Calculated properties

r2SCAN predicts that SiSn [Cm] (-0.5% isotropic strain within the (001) plane) has a volume of 29.2 Å³ per atom.
PET-OMAD-S (machine-learned potential) gives Al2InP2Sb [Imm2] a volume of 24.5 Å³ per atom.
r2SCAN gives Ru7V6 [R-3m] (-1.5% [0001] uniaxial strain) a volume of 13.4 Å³ per atom.
SCAN predicts that ThOF2 [Pmmn] has a volume of 12.5 Å³ per atom.
PBEsol gives HfLaNO2 [Imma] (under 2.5 GPa) a volume of 13.4 Å³ per atom.
r2SCAN predicts that CdAg2SiS4 [I-42m] has a volume of 22.3 Å³ per atom.
r²SCAN+rVV10 gives C24H10F24N10Ir2 [P-1] a volume of 11.7 Å³ per atom.
SOGGA gives AlCu2Ta [P6_3/mmc] a volume of 13.9 Å³ per atom.
r2SCAN predicts that ZrTaTi6 [Amm2] has a volume of 18.1 Å³ per atom.
r2SCAN predicts that IrFe5Si2 [P-4m2] (remark: doubtful) has a volume of 11.7 Å³ per atom.
Measurements on C16H11BrO (P21/c) find a volume of 10.64 Å³/atom (153 K, diffraction). rVV10 predicts that C16H11BrO [P2_1/c] has a volume of 10.3 Å³ per atom.
r2SCAN gives Ta2HfGe2 [P4/mbm] a volume of 17.1 Å³ per atom.
r²SCAN+D3(BJ) gives Mo3TiSSe7 [Cm] a volume of 20.4 Å³ per atom.
When C4H5N3O2 (P1) is measured, the volume is 9.69 Å³/atom (105 K, diffraction). optPBE-vdW gives C4H5N3O2 [P1] a volume of 9.7 Å³ per atom.
LDA gives Sb2STe2 [P2/m] a volume of 28.2 Å³ per atom.
rVV10 gives TaSnTiSe6 [P3m1] a volume of 24.2 Å³ per atom.